First-principles data

We ran SevenNet-0 (machine-learned potential) on MnP-type PtGe (Pnma) (+1% biaxial strain in the (001) plane) and found that its E<sub>strain</sub> is 1.014 meV per atom and its mean in-plane normal stress in the tension-positive convention is 0.964 GPa.

We ran DFT (PBEsol) on cubic cadmium fluoride and found that its static k value is 8.8. As measured, it has a static permittivity of 8.33 (fluorite, 298 K).

When Pb7S6Se (C2/m) is calculated with r2SCAN meta-GGA, the cell volume per atom is 27.0 Å³/atom.

We ran rev-vdW-DF2 on Ge<sub>2</sub>BiAlS<sub>5</sub> (P3m1) and found that its D<sub>calc</sub> is 4.760 g/cm^3, its mean NN distance is 2.608 Å, its lattice constant a is 3.769 Å, its unit-cell edge length c is 15.36 Å and its mean distance d<sub>avg</sub> of the 6 nearest atoms from the Al site is 2.541 Å.

We ran AM05 on ordered Ba<sub>2</sub>Sb<sub>0.5</sub>As<sub>0.25</sub>P<sub>0.25</sub> (Amm2) and found that its enthalpy of formation is -0.91 eV/atom.

We ran PET-OMat-S (machine-learned potential) on nickel monoboride (Cmcm) and found that its cell volume per atom is 8.0 Å³/atom. In the lab, it shows a volume of 8.02 Å³/atom (diffraction).

We ran DFT (PBEsol) on GaAl<sub>2</sub>P<sub>2</sub>As (P3m1) and found that its conduction-band effective mass is 0.33 m_e.

When NbW<sub>3</sub>S<sub>4</sub>Se<sub>4</sub> (Pm) (+0.75% uniaxial deformation along [010]) is calculated with GFN1-xTB (tight binding), the mean density of states in a window of roughly ±0.4 eV centred on E<sub>F</sub> is 0.310 states/eV per atom, the E<sub>strain</sub> is 0.468 meV per atom and the uniaxial tensile stress (negative in compression) is 1.104 GPa.

When CoAg2Al (P3m1) (spins alternating (0001) planes) is calculated with DFT (PBE), the cell volume per atom is 15.4 Å³/atom.

We ran MACE-MPA-0 (machine-learned potential) on ordered Ge<sub>0.75</sub>Si<sub>0.25</sub> (P6<sub>3</sub>mc) ((0001) in-plane biaxial strain of -2.4%) and found that its E<sub>strain</sub> is 14.69 meV per atom and its mean in-plane normal stress in the tension-positive convention is -4.529 GPa.

We ran PET-OMAD-S (machine-learned potential) on ordered GaP<sub>0.25</sub>As<sub>0.5</sub>Sb<sub>0.25</sub> (I-42m) and found that its cell volume per atom is 23.3 Å³/atom.

We ran SevenNet-0 (machine-learned potential) on CaPbTi2O6 (Imm2) and found that its minimum optical phonon frequency ω<sub>min</sub> at the Γ point (imaginary modes negative) is -93.88 cm^-1.

We ran DFT-LDA on In2GaAlO6 (Cm) (+1.5% uniaxial strain along [010]) and found that its longest O–X distance (X = first-shell neighbor) is 2.172 Å and its average transverse strain is -0.222 %.

When ordered Cd<sub>0.625</sub>Zn<sub>0.375</sub>S (Cm) is calculated with DFT (PBE), the conduction-band effective mass is 0.13 m_e.

We ran HSE06@PBE on ordered Ga<sub>1.5</sub>Al<sub>0.5</sub>O<sub>3</sub> (Cm) (+1% uniaxial deformation along [010]) and found that its calculated E<sub>g</sub> (direct) is 4.590 eV. In experiments on Ga1.5Al0.5O3 (alloy, monoclinic beta, C2/m), the band gap is 5.15 eV (film, XPS energy loss onset).

When PtCuAl<sub>3</sub> (P3m1) ((0001) in-plane biaxial strain of -1%) is calculated with DFT (PBE), the lattice constant a is 4.197 Å, the unit-cell edge length c is 5.098 Å, the D<sub>calc</sub> is 7.249 g/cm^3, the mean NN distance is 2.494 Å, the d<sub>min</sub>(Al–first shell) is 2.460 Å and the longest Al–X distance (X = first-shell neighbor) is 3.060 Å.

When the magnesium copper oxide MgCuO2 (No. 166) is calculated with HSE03, the calculated band gap E<sub>g</sub> is 0.00 eV.

We ran DFT (PBE) on ordered NiSe<sub>0.5</sub>S<sub>0.5</sub> (P-6m2) (+2% uniaxial deformation along [1-100]) and found that its average transverse strain is -0.786 %.

We ran DFT (PBE) on ZrIn (Pm-3m) and found that its mean density of states in a window of roughly ±0.2 eV centred on E<sub>F</sub> is 1.276 states/eV per atom and its average band velocity magnitude at E<sub>F</sub> is 3.196 10⁵ m/s.

When CdHgBiF (P-6m2) is calculated with PBE+D3(BJ), the enthalpy of formation is -0.46 eV/atom.

We ran HSE06 hybrid DFT on AlPb<sub>2</sub>NbO<sub>6</sub> (I4mm) (ordering with Amm2 symmetry, 100% of pairs unlike) (remark: doubtful: it includes the strain energy of another functional's geometry) and found that its total-energy difference E − E(ordered Pmm2) is -1.903 meV per atom.

When 1T-TiSe2 (P-3m1) (+3% biaxial strain in the (0001) plane, other dimensions held) is calculated with PBE+D3(BJ) (remark: without LO-TO splitting), the highest-frequency Γ mode without LO–TO splitting is 288 cm^-1.

When In<sub>3</sub>Al<sub>3</sub>AsSb<sub>5</sub> (Pmm2) is calculated with DFT (PBEsol), the enthalpy of formation is -0.11 eV/atom.

We ran DFT (PBEsol) on CoNi<sub>2</sub>Pd<sub>2</sub> (R3m) and found that its cell volume per atom is 12.3 Å³/atom.